Ba6Bi4O in P4/mnc by r2SCAN+rVV10 -> Pugh ratio (K/G) 1.48, longitudinal wave velocity 2.89 km s⁻¹, shear sound velocity 1.72 km s⁻¹, Debye velocity 1.91 km s⁻¹, Debye temperature θ_D 168 K, minimum lattice thermal conductivity κ_min 0.31 W/(m K)
Ti2RuRh in P4/mmm, no. 123 by r2SCAN (remark: metallic, and in good metals electrons carry most of the heat) -> Pugh ratio (K/G) 2.70, longitudinal wave velocity 6.18 km s⁻¹, shear sound velocity 3.08 km s⁻¹, Debye velocity 3.45 km s⁻¹, Debye temperature θ_D 421 K, minimum lattice thermal conductivity κ_min 1.2 W/(m K)
YSc5In4 in P4/mmm, no. 123 by r2SCAN (remark: metallic, and in good metals electrons carry most of the heat) -> Pugh ratio (K/G) 2.34, longitudinal wave velocity 4.33 km s⁻¹, shear sound velocity 2.26 km s⁻¹, Debye velocity 2.53 km s⁻¹, Debye temperature θ_D 262 K, minimum lattice thermal conductivity κ_min 0.60 W/(m K)
Ta5Fe in C2/m, no. 12 by r2SCAN (remark: metallic, and in good metals electrons carry most of the heat) -> Pugh ratio (K/G) 3.02, longitudinal wave velocity 4.20 km s⁻¹, shear sound velocity 2.01 km s⁻¹, Debye velocity 2.26 km s⁻¹, Debye temperature θ_D 263 K, minimum lattice thermal conductivity κ_min 0.70 W/(m K)
SrMn2F6 in P-31m, no. 162 by r2SCAN+U -> Pugh ratio (K/G) 2.89, longitudinal wave velocity 5.08 km s⁻¹, shear sound velocity 2.47 km s⁻¹, Debye velocity 2.78 km s⁻¹, Debye temperature θ_D 333 K, minimum lattice thermal conductivity κ_min 0.91 W/(m K)
LiAuF6 in R-3 by r2SCAN -> Pugh ratio (K/G) 1.40, longitudinal wave velocity 3.04 km s⁻¹, shear sound velocity 1.84 km s⁻¹, Debye velocity 2.03 km s⁻¹, Debye temperature θ_D 263 K, minimum lattice thermal conductivity κ_min 0.71 W/(m K)
C16H12Cl2HgN4O2 in P-1, no. 2 by r2SCAN+rVV10 -> Pugh ratio (K/G) 2.63, longitudinal wave velocity 2.97 km s⁻¹, shear sound velocity 1.49 km s⁻¹, Debye velocity 1.67 km s⁻¹, Debye temperature θ_D 226 K, minimum lattice thermal conductivity κ_min 0.68 W/(m K)
Co3Pt in Pmmn by r2SCAN (remark: metallic, and in good metals electrons carry most of the heat) -> Pugh ratio (K/G) 2.40, longitudinal wave velocity 5.29 km s⁻¹, shear sound velocity 2.74 km s⁻¹, Debye velocity 3.07 km s⁻¹, Debye temperature θ_D 399 K, minimum lattice thermal conductivity κ_min 1.1 W/(m K)
Nb2Co3B2 in C2/m, no. 12 by r2SCAN (remark: metallic, and in good metals electrons carry most of the heat) -> Pugh ratio (K/G) 1.61, longitudinal wave velocity 7.34 km s⁻¹, shear sound velocity 4.28 km s⁻¹, Debye velocity 4.75 km s⁻¹, Debye temperature θ_D 638 K, minimum lattice thermal conductivity κ_min 1.8 W/(m K)
BaHo2S4 in Pnma, no. 62 by r2SCAN+rVV10 -> Pugh ratio (K/G) 1.85, longitudinal wave velocity 4.57 km s⁻¹, shear sound velocity 2.56 km s⁻¹, Debye velocity 2.85 km s⁻¹, Debye temperature θ_D 290 K, minimum lattice thermal conductivity κ_min 0.63 W/(m K)
Zr4CSe5 in C2/m, no. 12 by r2SCAN (remark: metallic, and in good metals electrons carry most of the heat) -> Pugh ratio (K/G) 1.39, longitudinal wave velocity 4.75 km s⁻¹, shear sound velocity 2.88 km s⁻¹, Debye velocity 3.18 km s⁻¹, Debye temperature θ_D 340 K, minimum lattice thermal conductivity κ_min 0.76 W/(m K)
LaMnRhP2 in I-4m2, no. 119 by r2SCAN (remark: metallic, and in good metals electrons carry most of the heat) -> Pugh ratio (K/G) 2.50, longitudinal wave velocity 4.80 km s⁻¹, shear sound velocity 2.45 km s⁻¹, Debye velocity 2.75 km s⁻¹, Debye temperature θ_D 313 K, minimum lattice thermal conductivity κ_min 0.79 W/(m K)
Ni2NbAl in P63/mmc, no. 194 by r2SCAN (remark: metallic, and in good metals electrons carry most of the heat) -> Pugh ratio (K/G) 2.10, longitudinal wave velocity 6.60 km s⁻¹, shear sound velocity 3.56 km s⁻¹, Debye velocity 3.98 km s⁻¹, Debye temperature θ_D 498 K, minimum lattice thermal conductivity κ_min 1.4 W/(m K); vs lab value: Ni2NbAl (Fm-3m): Debye temperature 280 K (calorimetric, low-temperature specific heat)
LaMg3Ni in P21/m, no. 11 by r2SCAN (remark: metallic, and in good metals electrons carry most of the heat) -> Pugh ratio (K/G) 2.64, longitudinal wave velocity 4.18 km s⁻¹, shear sound velocity 2.10 km s⁻¹, Debye velocity 2.35 km s⁻¹, Debye temperature θ_D 247 K, minimum lattice thermal conductivity κ_min 0.58 W/(m K)
ErB2C2 in P4/mbm by r2SCAN (remark: metallic, and in good metals electrons carry most of the heat) -> Pugh ratio (K/G) 1.43, longitudinal wave velocity 7.22 km s⁻¹, shear sound velocity 4.34 km s⁻¹, Debye velocity 4.80 km s⁻¹, Debye temperature θ_D 666 K, minimum lattice thermal conductivity κ_min 1.9 W/(m K)
Cu3RuO6 in R-3, no. 148 by r2SCAN (remark: metallic, and in good metals electrons carry most of the heat) -> Pugh ratio (K/G) 2.45, longitudinal wave velocity 6.45 km s⁻¹, shear sound velocity 3.32 km s⁻¹, Debye velocity 3.72 km s⁻¹, Debye temperature θ_D 513 K, minimum lattice thermal conductivity κ_min 1.6 W/(m K)
Gd2HfO5 in Cmcm, no. 63 by r2SCAN -> Pugh ratio (K/G) 3.31, longitudinal wave velocity 5.29 km s⁻¹, shear sound velocity 2.45 km s⁻¹, Debye velocity 2.76 km s⁻¹, Debye temperature θ_D 327 K, minimum lattice thermal conductivity κ_min 0.89 W/(m K)
Sm(NH2SO3)3·2H2O in P-1, no. 2 by r2SCAN+rVV10 -> Pugh ratio (K/G) 1.72, longitudinal wave velocity 4.36 km s⁻¹, shear sound velocity 2.50 km s⁻¹, Debye velocity 2.77 km s⁻¹, Debye temperature θ_D 385 K, minimum lattice thermal conductivity κ_min 1.1 W/(m K)
Ba2Fe2Si2C in C2/m, no. 12 by r2SCAN (remark: metallic, and in good metals electrons carry most of the heat) -> Pugh ratio (K/G) 1.54, longitudinal wave velocity 4.08 km s⁻¹, shear sound velocity 2.41 km s⁻¹, Debye velocity 2.67 km s⁻¹, Debye temperature θ_D 285 K, minimum lattice thermal conductivity κ_min 0.64 W/(m K)
ZrTi2Rh3 in P4/mmm, no. 123 by r2SCAN (remark: metallic, and in good metals electrons carry most of the heat) -> Pugh ratio (K/G) 3.34, longitudinal wave velocity 5.48 km s⁻¹, shear sound velocity 2.54 km s⁻¹, Debye velocity 2.86 km s⁻¹, Debye temperature θ_D 340 K, minimum lattice thermal conductivity κ_min 0.94 W/(m K)
BaRhSi in P4/nmm, no. 129 by r2SCAN+rVV10 (remark: metallic, and in good metals electrons carry most of the heat) -> Pugh ratio (K/G) 1.61, longitudinal wave velocity 3.47 km s⁻¹, shear sound velocity 2.03 km s⁻¹, Debye velocity 2.25 km s⁻¹, Debye temperature θ_D 222 K, minimum lattice thermal conductivity κ_min 0.46 W/(m K)
K3Nd(PO4)2 in P21/m, no. 11 by r2SCAN -> Pugh ratio (K/G) 2.18, longitudinal wave velocity 5.00 km s⁻¹, shear sound velocity 2.67 km s⁻¹, Debye velocity 2.98 km s⁻¹, Debye temperature θ_D 365 K, minimum lattice thermal conductivity κ_min 0.97 W/(m K)
SrYCuTe2Se in Cmcm by r2SCAN+rVV10 -> Pugh ratio (K/G) 1.67, longitudinal wave velocity 3.93 km s⁻¹, shear sound velocity 2.27 km s⁻¹, Debye velocity 2.52 km s⁻¹, Debye temperature θ_D 249 K, minimum lattice thermal conductivity κ_min 0.52 W/(m K)
Ba7MnFe6F34 in C2/m by r2SCAN+U -> Pugh ratio (K/G) 2.25, longitudinal wave velocity 4.48 km s⁻¹, shear sound velocity 2.37 km s⁻¹, Debye velocity 2.65 km s⁻¹, Debye temperature θ_D 317 K, minimum lattice thermal conductivity κ_min 0.83 W/(m K)
Re6P13 in R-3, no. 148 by r2SCAN (remark: metallic, and in good metals electrons carry most of the heat) -> Pugh ratio (K/G) 1.65, longitudinal wave velocity 6.28 km s⁻¹, shear sound velocity 3.64 km s⁻¹, Debye velocity 4.04 km s⁻¹, Debye temperature θ_D 481 K, minimum lattice thermal conductivity κ_min 1.2 W/(m K)
Sr2PdAuN in P4/mmm, no. 123 by r2SCAN -> Pugh ratio (K/G) 2.12, longitudinal wave velocity 3.86 km s⁻¹, shear sound velocity 2.08 km s⁻¹, Debye velocity 2.32 km s⁻¹, Debye temperature θ_D 246 K, minimum lattice thermal conductivity κ_min 0.56 W/(m K)
Mg2MnSbO6 in P1 by r2SCAN+U -> Pugh ratio (K/G) 1.86, longitudinal wave velocity 7.58 km s⁻¹, shear sound velocity 4.24 km s⁻¹, Debye velocity 4.72 km s⁻¹, Debye temperature θ_D 640 K, minimum lattice thermal conductivity κ_min 1.9 W/(m K)
Fe2AuAl in I4/mmm by r2SCAN (remark: metallic, and in good metals electrons carry most of the heat) -> Pugh ratio (K/G) 3.58, longitudinal wave velocity 4.57 km s⁻¹, shear sound velocity 2.06 km s⁻¹, Debye velocity 2.33 km s⁻¹, Debye temperature θ_D 289 K, minimum lattice thermal conductivity κ_min 0.84 W/(m K)
Ba2Mg2Ga in C2/c, no. 15 by r2SCAN (remark: metallic, and in good metals electrons carry most of the heat) -> Pugh ratio (K/G) 1.77, longitudinal wave velocity 3.26 km s⁻¹, shear sound velocity 1.85 km s⁻¹, Debye velocity 2.06 km s⁻¹, Debye temperature θ_D 189 K, minimum lattice thermal conductivity κ_min 0.37 W/(m K)
BaAgAu2In in I-4m2, no. 119 by r2SCAN (remark: metallic, and in good metals electrons carry most of the heat) -> Pugh ratio (K/G) 3.82, longitudinal wave velocity 2.93 km s⁻¹, shear sound velocity 1.29 km s⁻¹, Debye velocity 1.46 km s⁻¹, Debye temperature θ_D 148 K, minimum lattice thermal conductivity κ_min 0.36 W/(m K)
Sc2ZrRh3 in Cmmm by r2SCAN (remark: metallic, and in good metals electrons carry most of the heat) -> Pugh ratio (K/G) 5.19, longitudinal wave velocity 4.92 km s⁻¹, shear sound velocity 1.92 km s⁻¹, Debye velocity 2.18 km s⁻¹, Debye temperature θ_D 253 K, minimum lattice thermal conductivity κ_min 0.74 W/(m K)
YRhZn4 in F-43m, no. 216 by r2SCAN -> Pugh ratio (K/G) 1.87, longitudinal wave velocity 5.02 km s⁻¹, shear sound velocity 2.80 km s⁻¹, Debye velocity 3.12 km s⁻¹, Debye temperature θ_D 373 K, minimum lattice thermal conductivity κ_min 0.95 W/(m K)